According to GGA-PBEsol, monoclinic Bi$_2$In$_2$Ni$_3$ in C2/m has an atomic volume of 18.8 Å³/atom.
According to r²SCAN, a (10$\bar{1}$1)-oriented surface of rhombohedral AlCu$_4$ in R$\bar{3}$m (4.5 Å thick) (remark: doubtful: it includes the strain energy of another functional's geometry) has a γ$_{surf}$ of 1.43 J m⁻².
According to PET-MAD-S 1.6 (machine-learned potential), Bi incorporated on the Sn sublattice in monoclinic SnGeBr$_2$I$_2$ in P2/m (1/4 substitution) (remark: doubtful: it includes the strain energy of another functional's geometry) has a substitutional energy of 0.89 eV.
At the PW91 level, O incorporated on the N sublattice (site 4 of 8) in monoclinic Ge$_3$Si$_3$N$_8$ in Pm (with 12.5% oxygen) shows a total spin moment m$_s$ of the cell of 1 Bohr magnetons and a maximum site-projected spin moment of 0.449 Bohr magnetons.
At the SevenNet-l3i5 (machine-learned potential) level, a neutral vacancy on the Si sublattice in C54 titanium disilicide (biaxially strained by +2.4% in the (001) plane, supercell of 36 atoms, silicon-rich) shows a ΔE$_f$ of 1.73 eV.
At the GGA-PBEsol level, a (010)-oriented surface of orthorhombic Pt$_2$HfCa in Amm2 (10.1 Å thick) shows a DOS within ~0.2 eV of E$_F$ of 0.632 states/eV per atom.
When InP (F-43m) is measured, the surface energy is 0.86 J/m² (single crystal, (110) face, indentation bend fracture). According to GGA-PBE, a (110)-oriented surface of NaCl-type indium(III) phosphide (9.8 Å thick) has a γ$_{surf}$ of 0.60 J m⁻².
According to PET-MAD-S 1.6+D3(BJ) (machine-learned potential), monoclinic Ga$_2$In$_4$Se$_5$S in Cm has an E$_{form}$ of -0.68 eV per atom.
According to r²SCAN, orthorhombic In$_2$Ag$_9$Au in Cmmm has a lattice constant a of 5.828 angstrom, a lattice parameter b of 17.69 angstrom, a c of 4.201 angstrom, a density of 10.72 g/cm^3, a mean NN distance of 2.904 angstrom and an average distance from In to its 12 nearest neighbors of 2.953 angstrom.
Measurements on SnSSe (alloy, P-3m1) find a band gap of 1.59 eV (nanostructure, diffuse reflectance). According to DFT-LDA, an atomically thin sheet of Janus SnSSe in P3m1 (1 layer thick) has a calculated energy band gap of 0.86 eV.
According to DFT-LDA, O incorporated on the Cl sublattice in cubic CuCl (cuprous chloride) in Pa$\bar{3}$ (1/16 substitution) has a lattice constant a of 6.291 angstrom, a ⟨d$_{NN}$⟩ (dopant site, 4-fold coordination) of 1.915 angstrom and a relative change in mean atomic volume of -2.411 %.
At the GGA-PBEsol level, a (10$\bar{1}$0)-oriented film of Fe$_2$Cr (~10 Å thick ({211} of the parent cubic lattice)) shows a DOS within ~0.2 eV of E$_F$ of 1.076 states/eV per atom, a DOS spin polarization near E$_F$ of 5.34 % and a maximum site-projected spin moment of 2.254 Bohr magnetons.